Computed values

Compound, Symmetry, Functional, Remark, Volume [Å3/atom], experimental value
braunite (Mn₇SiO₁₂), -, rVV10, -, 10.7, volume = 10.38 Å³/atom (diffraction)
cerussite (PbCO₃), "Pnma, no. 62", B3LYP, -, 14.2, volume = 13.54 Å³/atom (diffraction)
LaNi, Cmcm, optB86b-vdW, -, 22.2, -
KInSe₂, "C2/c, no. 15", vdW-DF2, it relaxed far from the starting structure, 34.8, volume = 31.17 Å³/atom (diffraction)
half-Heusler TiCoSb, "F4̄3m, no. 216", r2SCAN+rVV10, -, 16.6, -
Mg₂GeSe₄, "Pnma, no. 62", SCAN, -, 23.8, -
B1 LiH, -, rev-vdW-DF2, -, 8.0, volume = 8.45 Å³/atom (diffraction)
cubic Hf3N4, I-43d, optB88-vdW, -, 10.8, volume = 10.75 Å³/atom (diffraction)